Formula, Space group, Case, Method, Remark, Theoretical band-gap energy [eV], expt.
spinel Ga2ZnO4, Fd-3m, under 1.5 GPa, GLLB-SC, -, 4.76, -
tungstenite (WS2), P63/mmc, -2% (0001) biaxial strain, DD-r²SCANH, -, 1.58, "WS2 (P63/mmc): band gap 1.3 eV (single crystal, p-type)"
orthorhombic FeC2, Cmmm, fixed FeB2 cell, HSE06 hybrid DFT, -, 0.00, -
hexagonal NdHI2, P63/mmc, -, r²SCAN+SOC, "doubtful: the cells may be in different spin or electronic states, so their differences needn't come from the stated change", 0.88, -
rhombohedral IrRbSe2, R-3m, fixed KIrSe2 cell, HSE06 hybrid DFT, -, 1.98, -
CdZn5S4Se2, P3m1, +1.12% shear strain between [11-20] and [1-100], HSE06 hybrid DFT, -, 1.81, -
geikielite (TiMgO3), -, -, r2SCAN meta-GGA, -, 4.06, band gap 3.7 eV (298 K)
orthorhombic InGaSb2Te6, Imm2, -, SG4, -, 0.00, -
trigonal Mg5CaAs4, P-3m1, -1.5% (10-10) biaxial strain, HSE12, -, 1.76, -
trigonal WNb5C3N3, P3m1, -, TPSS, -, 0.00, -
cubic AlIn3N4, P-43m, "+2% (001) biaxial strain, out-of-plane dimension fixed", PBE0, -, 1.96, -
CsSbBr6, R-3, -, HISS, -, 2.70, -
rhombohedral ZnMg4S3Se2, R3m, -, optPBE-vdW, -, 2.13, -
trigonal Bi2Cd2Ra, P-3m1, -, HSE06 hybrid DFT, -, 0.00, -
tetragonal RhRuSr2Ge2, P-4m2, -, HSE06 hybrid DFT, -, 0.00, -
trigonal Mg4Hg2S3Se3, P3m1, -, GW (G0W0@r²SCAN), -, 1.95, -
cubic SnCoFeCr, F-43m, -, r2SCAN meta-GGA, doubtful, 0.00, -
tetragonal Cd2SeTe, P-4m2, -2.25% uniaxial deformation along [001], PBE0, -, 1.76, -
cotunnite-type PbBr2, Pnma, -, DFT (PBEsol), -, 3.05, "optical gap 3.97 eV (8 K, polarized reflectance)"
cubic InCdLi2, F-43m, -, HSE12, -, 0.00, -
tetragonal AlGaScN3, I4mm, -0.8% uniaxial deformation along [001], MN15-L, -, 1.42, -
CaMg6Sc, P-6m2, -, r2SCAN meta-GGA, -, 0.00, -
trigonal AlGeP, P3m1, -, RS-DDH, -, 1.16, -
trigonal Zr2Hf2S3Se5, P3m1, "+3% (0001) biaxial strain, out-of-plane dimension fixed", HSE06+D3(BJ), -, 1.11, -
tetragonal VYO4, I41/amd, +1.5% uniaxial deformation along [001], mBJ, -, 3.77, "unstrained VYO4 (I41/amd): optical gap 4.0 eV (absorption edge, approximate)"
ellisite (Tl3AsS3), -, -, DFT (PBEsol), -, 0.72, -
monoclinic AlGa3N4, Cm, -, HSE06 hybrid DFT, -, 1.66, "AlGa3N4 (alloy, P63mc): band gap 3.95 eV (film, 106 nm, 300 K, spectroscopic ellipsometry)"
tetragonal VMgGe, P4/nmm, under 4 GPa, DFT-LDA, -, 0.00, -
rhombohedral GaAlMg3Se6, R3m, -, rMS-RPBEl, -, 0.25, -
trigonal Sc3SbBi2, P-3m1, -, DFT-LDA, -, 0.00, -
β-ZrSi, -, +2.4% uniaxial deformation along [010], HSE06 hybrid DFT, -, 0.00, "unstrained ZrSi (phase not stated): band gap 0 eV (metallic, no gap)"
trigonal SnNaKF6, P312, fixed KNaTiF6 cell, HSE06 hybrid DFT, -, 8.07, -